formula, symmetry, case, observed, method, remark, result
ordered BaAl1.5Ga0.5Se4, "Pm, No. 6", -, -, DFT-PBEsol, -, average electron effective mass 0.50 m_0
MgCd2S3, Immm, -, -, PET-OMAD-S (machine-learned potential), -, ΔE_f -0.85 eV atom⁻¹
VRuIrGa, "F-43m, No. 216", at 1.5 GPa, -, DFT-PBEsol, -, lowest optical phonon frequency at Γ (imaginary shown as negative) 180.8 1/cm
Bi2In2S5O, "P1, No. 1", -2.25% (010) biaxial strain, -, DFT-PBEsol, -, low-frequency dielectric constant 36.5
TaNi, "P4/mmm, No. 123", in the unit cell of TaPd, -, rMS-RPBEl, -, "near-Fermi-level density of states (DOS, window half-width ≈ 0.2 eV) 0.957 states/eV per atom; mean Fermi speed 4.108 10⁵ m/s; electron spin polarization in an energy window around E_F -2.34 %; largest local spin magnetic moment μ_spin 0.139 Bohr magnetons"
Ti, P6/mmm, -0.75% uniaxial strain along [0001], unstrained Ti (P63/mmc): volume = 17.66 Å³/atom (diffraction), DFT (LDA), -, average volume per atom 15.9 Å³ per atom
ordered Sc0.5In0.25Ga0.25N, "R3m, No. 160", +0.8% [0001] uniaxial strain, -, DFT-PBEsol, -, calculated VBM–CBM gap 0.89 eV
ordered Cs0.25K0.25Rb0.5LiTe, "I4mm, No. 107", +1.5% (001) biaxial strain, -, DFT (r2SCAN), -, low-frequency dielectric constant 8.6
Nb2Ge3, "I4/mmm, No. 139", -, -, optPBE-vdW, -, calculated VBM–CBM gap 0.00 eV
AgCuZnPbSe4, I-4, -, -, HSE12, -, average volume per atom 25.5 Å³ per atom
Ti3Sn, Pm-3m, +1% uniaxial strain along [111], -, PET-MAD-S 1.6 (machine-learned potential), -, ΔE vs. the undeformed cell 0.809 meV atom⁻¹; σ_uniaxial (tensile > 0) 1.515 GPa
Cu2Sb-type MnAlGe, P4/nmm, +2% biaxial strain in the (110) plane, -, DFT-PBEsol, -, lowest optical phonon frequency at Γ (imaginary shown as negative) 119.9 1/cm
Mg3Cu2In, "P4/mmm, No. 123", -, -, DFT-PBEsol, -, "near-Fermi-level density of states (DOS, window half-width ≈ 0.2 eV) 0.332 states/eV per atom"
Ga3BP4, "R3m, No. 160", +2% [0001] uniaxial strain, -, r2SCAN+D3(BJ)-ATM, -, calculated smallest direct gap 1.073 eV
Ti4PtAg, "P4/mmm, No. 123", -, -, DFT (r2SCAN), -, ΔE_f -0.39 eV atom⁻¹
ordered InSe0.75S0.25, "R3m, No. 160", +1% (0001) biaxial strain, -, HSE06+D3(BJ), without LO-TO splitting, ω_max(Γ) 270 1/cm
MgHg4Se4Te, I-4m2, +3.6% biaxial strain in the (001) plane, -, vdW-DF2, without LO-TO splitting, ω_max(Γ) 231 1/cm
magnesium orthosilicate (Mg2SiO4), "Cmc21, No. 36", +2.4% (001) biaxial strain, -, rigid-ion Morse (force field), -, ΔE vs. the undeformed cell 9.746 meV atom⁻¹; mean in-plane stress σ_∥ (positive = tensile) 6.634 GPa
CsZn4P2As, "P4/mmm, No. 123", -, -, r2SCAN+D3(BJ), -, average electron effective mass 0.22 m_0
cesium auride oxide (Cs3AuO), "P63/mmc, No. 194", -, volume = 37.49 Å³/atom (diffraction), r2SCAN+D4, -, average volume per atom 37.1 Å³ per atom
TaAl2, "Pmmn, No. 59", -, -, DFT (r2SCAN), -, average volume per atom 16.8 Å³ per atom
Na3TeF, "Pm-3m, No. 221", +3.6% [111] uniaxial strain, -, DFT (LDA), -, low-frequency dielectric constant 10.4
MoNbCSn, "P-3m1, No. 164", -, -, hybrid DFT (HSE06), -, "near-Fermi-level density of states (DOS, window half-width ≈ 0.2 eV) 0.445 states/eV per atom"
ordered Cu2ZnSiSe2.5S1.5, "P1, No. 1", shear strain of +4.5% between the [001] and [100] directions, -, DFT (r2SCAN), doubtful, low-frequency dielectric constant 9.7